At the GGA-PBE level, the (11-20) surface plane of 2H-AlN (slab thickness = 9.4 Å) shows a calculated direct gap Eg,dir of 2.957 eV. As measured, bulk AlN (P63mc) has a band gap of 6.1 eV (direct).
According to HSE06@PBE, PbSiC2 [R3m] has a calculated direct gap Eg,dir of 1.651 eV.
At the HSE06@PBE level, the (11-20) surface of CdZnTe2 [P3m1] (6.7 Å film) shows a calculated direct gap Eg,dir of 2.582 eV.
According to HSE06@PBE, the (100) surface of BaZnAsF [P4/nmm] (6.3 Å film) has a calculated direct gap Eg,dir of 1.538 eV.
According to PBE+D3, trigonal AlGa2P3 [P3m1] has a calculated direct gap Eg,dir of 1.821 eV.
According to DFT-LDA, a two-dimensional crystal of beta-GaTe (layer count 4) has a calculated direct gap Eg,dir of 0.852 eV. Experiment gives GaTe (P63/mmc) a smallest direct gap of 1.45 eV (film, optical transmission).
According to HSE06 hybrid DFT, the (0 0 1) surface plane of tetragonal GaSc2N3 [I4/mmm] (slab thickness = 19.7 Å) has a calculated direct gap Eg,dir of 1.391 eV.
At the HSE06@PBE level, trigonal Mg3P2 [P-3m1] shows a calculated direct gap Eg,dir of 2.607 eV. Experimentally, Mg3P2 (Ia-3) has a band gap of 1.6 eV (approximate value).
At the HSE06@PBE level, a slab cut parallel to the (11-20) plane of Cs2O (slab thickness of about 8 Å) shows a calculated direct gap Eg,dir of 1.904 eV.
At the r2SCAN meta-GGA level, the (1 0 0) surface plane of monoclinic ordered Sc0.6Ga0.4N [C2/m] (slab thickness = 18.0 Å) shows a calculated direct gap Eg,dir of 1.205 eV.
At the SCAN level, rhombohedral YNaF4 [R-3m] shows a calculated direct gap Eg,dir of 7.357 eV.
At the HSE06@PBE level, the (0 1 0) surface plane of monoclinic Al4As3F3 [Cm] (slab thickness = 4.0 Å) shows a calculated direct gap Eg,dir of 3.279 eV.